Q: What does r2SCAN give for the Ti-V-Au compound Ti2VAu (#225)?
A: The highest magnetic moment on any atom is 1.89 Bohr magnetons, the magnetization is 0.24 T, the abs((N_↑ − N_↓)/(N_↑ + N_↓)) at EF is 14 % and the energy by which FM order is favored over the best competing order is 83 meV per magnetic atom.

Task: estimate the r2SCAN result for CsUO3Br (#11).
Answer: ρ 5.66 g cm⁻³, E_hull (compound itself excluded from the hull) -28 meV/atom and E_coh 5.52 eV per atom

Task: estimate the r2SCAN+U result for VClF (I41md).
Answer: current spin polarization along the optimal direction 0.0 %, largest altermagnetic splitting between spin-up and spin-down bands 0.00 eV, average AM spin splitting 0.000 eV and energy by which the lowest altermagnetic ordering is favored over its best non-AM competitor -0.2 meV per magnetic atom

When TiO2 (phase not stated) is measured, the density is 4.24 g/cm³ (ceramic, true density) and the cohesive energy is 6.62 eV per atom.
Task: estimate the r2SCAN result for titanium dioxide (#166).
Answer: ρ 3.73 g cm⁻³ and E_coh 6.61 eV per atom

Q: What does r2SCAN+U give for ferrous sulfate (#62)?
A: The calculated Eg is 3.53 eV.

Task: estimate the r2SCAN+rVV10 result for rubidium strontium chloride (RbSrCl3) (#63).
Answer: magnetic moment 0.00 μB per atom

Task: estimate the r2SCAN result for vanadium molybdenum sulfide (VMo2S4) (#12).
Answer: highest magnetic moment on any atom 2.12 Bohr magnetons, magnetization 0.00 T and energy by which FM order is favored over the best competing order -177 meV per magnetic atom

When HfGeO4 (I41/a) is measured, the bulk modulus is 242 GPa (high-pressure angle-dispersive powder X-ray diffraction).
Q: What does PBE give for HfGeO4 (I41/a)?
A: The B0 is 210 GPa.

Q: What does r2SCAN give for pyrite-type manganese ditelluride?
A: The magnetic moment is 0.00 μB per atom.

Q: What does r2SCAN+U fit to orders, mean field give for perovskite neodymium manganite?
A: The mean-field TC from exchange constants fitted to the energies of magnetic configurations is 265 K.

Q: What does a test of r2SCAN+rVV10's magnetic order (no splitting calculated) give for sodium vanadium chloride (Na3VCl6) (#14)?
A: The average altermagnetic spin splitting (HSE06) is 0.000 eV.

Q: What does r2SCAN give for calcium pyroniobate (#36)?
A: The magnetic moment is 0.00 μB per atom.

Q: What does r2SCAN give for the Sc-Ta-Co-Sn compound ScTaCo4Sn2 (#123)?
A: The ρ is 9.91 g cm⁻³, the E_hull (compound itself excluded from the hull) is -34 meV/atom, the E_coh is 4.99 eV per atom and the DOS(EF) is 0.16 per eV per atom.

Task: estimate the r2SCAN result for calcium aluminum osmium oxide (CaAlOsO5) (#15).
Answer: calculated Eg 1.15 eV

Experimentally, K2U2O7 (P21) has a volume of 15.93 Å³/atom (diffraction).
Task: estimate the r2SCAN+U result for K2U2O7 (Amm2) (no spin).
Answer: V/N 17.3 Å3/atom

Task: estimate the r2SCAN+U result for lithium iron fluoride (Li4Fe3F12) (#148).
Answer: ρ 3.60 g cm⁻³ and E_hull (compound itself excluded from the hull) -1 meV/atom

Task: estimate the r2SCAN result for the Fe-Co-Ni compound Fe2CoNi (#225).
Answer: G-modulus 48.4 GPa and tensile modulus 134 GPa

Task: estimate the r2SCAN+rVV10 result for lanthanum iron phosphide (LaFe2P2) (#139) (species: P).
Answer: energy required to release solid phosphorus 0.88 eV per P atom and first-stage gravimetric phosphorus release capacity 3.3 %

Q: What does PBE give for full-Heusler Fe2VSi?
A: The formation enthalpy is -0.49 eV per atom.

Q: What does r2SCAN give for the Ca-La-Mg compound Ca2LaMg (#123)?
A: The formation enthalpy is 0.04 eV per atom.

Q: What does PBE give for barium uranium sulfide (Ba2US6) (#137)?
A: The highest magnetic moment on any atom is 1.81 Bohr magnetons, the magnetization is 0.10 T, the abs((N_↑ − N_↓)/(N_↑ + N_↓)) at EF is 92 % and the energy by which FM order is favored over the best competing order is 1 meV per magnetic atom.

Q: What does r2SCAN give for lithium nickel oxide (Li5Ni3O8) (#12)?
A: The magnetic moment is 0.00 μB per atom.

Q: What does PBE give for the Ce-Ru-Al compound CeRu2Al5 (#71)?
A: The calculated Eg is 0.00 eV.

Task: estimate the r2SCAN result for Sr2MnRuGe2 (P4/nmm).
Answer: highest magnetic moment on any atom 4.02 Bohr magnetons, magnetization 0.00 T, abs((N_↑ − N_↓)/(N_↑ + N_↓)) at EF 0.0 % and energy by which FM order is favored over the best competing order -290 meV per magnetic atom

Task: estimate the r2SCAN result for cesium sodium cobalt arsenide (CsNaCo4As4) (#107).
Answer: formation enthalpy -0.31 eV per atom

Q: What does PBE give for rubidium copper vanadium selenide (Rb2CuVSe4) (#70)?
A: The magnetic moment is 0.00 μB per atom.

Q: What does PBEsol give for yttrium cobalt carbide (Y3Co2C2) (#119)?
A: The ρ is 5.43 g cm⁻³ and the DOS(EF) is 0.76 per eV per atom.

Task: estimate the r2SCAN+U result for cesium iron oxide (Cs3FeO4) (#111).
Answer: highest magnetic moment on any atom 2.32 Bohr magnetons, magnetization 0.00 T and energy by which FM order is favored over the best competing order -3 meV per magnetic atom

Task: estimate the r2SCAN result for Th2CN (#166).
Answer: G-modulus 89 GPa and tensile modulus 227 GPa

Task: estimate the r2SCAN result for rhodium chromium antimonide (Rh2CrSb) (#139).
Answer: V/N 15.2 Å3/atom

Experiment gives UOTe (P4/nmm) a band gap of 0 eV (a metal, no gap).
Q: What does HSE06 give for UOTe (P4/nmm)?
A: The calculated Eg is 0.10 eV.

Q: What does r2SCAN+D4 give for bismuth oxyselenide (#139)?
A: The magnetic moment is 0.00 μB per atom.